Computed values

## Ta2O5 (tantalum(V) oxide) (C2/m)
DFT (PBEsol) results
V/N: 13.8 Å3/atom
measured: Ta2O5 (Pmmm): volume = 12.73 Å³/atom (diffraction)

## Mg3ZnO4 (Pm-3m)
SevenNet-l3i5+D3(BJ) (machine-learned potential) results
V/N: 9.5 Å3/atom

## VTi2S2Se4 (P3m1), uniaxially strained by +1.5% along [1-100]
PBE+D3(BJ) results
V/N: 19.3 Å3/atom

## SbSe (P63/mmc)
DFT (PBEsol) results
V/N: 24.4 Å3/atom

## FeVO3 (R3)
revPBE results
V/N: 10.3 Å3/atom

## WMoSi4 (P4/mmm), +2% uniaxial strain along [110]
DFT (PBEsol) results
V/N: 13.5 Å3/atom

## WRuCN (P-6m2), 9 GPa
PET-OMat-S (machine-learned potential) results
V/N: 10.0 Å3/atom

## SnSiGe2 (Pm), +1.5% (100) biaxial strain
r2SCAN meta-GGA results
V/N: 25.4 Å3/atom

## Al3P2As (P3m1)
DFT (PBE) results
V/N: 21.8 Å3/atom

## AuI (aurous iodide) (P63mc)
PBEsol+U results
V/N: 32.3 Å3/atom
measured: AuI (P42/ncm): volume = 32.48 Å³/atom (diffraction)

## ZnCs2F4 (I4/mmm), 2 GPa
MACE-MPA-0 (machine-learned potential) results
V/N: 18.9 Å3/atom

## Zn5MgO6 (P-4m2)
SevenNet-l3i5 (machine-learned potential) results
V/N: 12.4 Å3/atom

## SnSi5C6 (C2), 5 GPa
DFT-LDA results
V/N: 10.8 Å3/atom

## AlGaN2 (R3m)
r2SCAN meta-GGA results
V/N: 11.1 Å3/atom

## GeSiO4 (P63mc)
SevenNet-0+D3(BJ) (machine-learned potential) results
V/N: 19.0 Å3/atom

## CsBrF (I4/mmm), +0.75% biaxial strain in the (001) plane
PET-OMAD-S (machine-learned potential) results
V/N: 30.2 Å3/atom

## SiGe (P63/mmc)
DFT-LDA results
V/N: 17.2 Å3/atom

## SnPb6AlZr10 (P-31m), uniaxially strained by +2.25% along [11-20]
r2SCAN meta-GGA results
V/N: 22.9 Å3/atom

## 1T-tantalum(IV) selenide, -3% (0001) biaxial strain
PBE+D3(BJ) results
V/N: 20.1 Å3/atom
measured: unstrained TaSe2 (P63/mmc): volume = 21.67 Å³/atom (diffraction)

## WV2RuO10 (Pmn21)
DFT (PBE) results
V/N: 15.9 Å3/atom

## Co2NiSi (Fm-3m)
PET-OMat-S (machine-learned potential) results
V/N: 10.7 Å3/atom

## Al4TeSe2S (P3)
PBE+D3(BJ) results
V/N: 25.2 Å3/atom

## In3P2As (P3m1), +1.5% (0001) biaxial strain
PET-OMat-S+D3(BJ) (machine-learned potential) results
V/N: 27.1 Å3/atom

## W4S5Se3 (Pm), ordered Pm structure with 35% unlike-atom pairs
GFN1-xTB (tight binding) results
V/N: 17.7 Å3/atom

## Sr2PbO4 (strontium orthoplumbate) (Pbam)
MACE-MPA-0 (machine-learned potential) results
V/N: 16.1 Å3/atom
measured: volume = 15.47 Å³/atom (diffraction)

## Mo2AlAgO8 (P2), -3% (001) biaxial strain
DFT (PBE) results
V/N: 11.1 Å3/atom

## WC (P63mc), +1.2% biaxial strain in the (0001) plane
DFT-LDA results
V/N: 11.7 Å3/atom
measured: unstrained WC (P-6m2): volume = 10.38 Å³/atom (diffraction)

## wurtzite boron monophosphide (P63mc)
DFT (PBE) results
V/N: 11.8 Å3/atom
measured: BP (F-43m): volume = 11.68 Å³/atom (diffraction)

## Na2CsS3 (Amm2)
PET-MAD-S 1.6 (machine-learned potential) results
V/N: 29.6 Å3/atom

## ZrHfC2 (P4/mmm)
DFT (PBEsol) results
V/N: 12.5 Å3/atom

## Sn4LiNaAs4 (P2/m)
r2SCAN meta-GGA results
V/N: 25.0 Å3/atom

## Al5CuMoW (P4/mmm), -1.5% (110) biaxial strain
SevenNet-l3i5 (machine-learned potential) results
V/N: 14.5 Å3/atom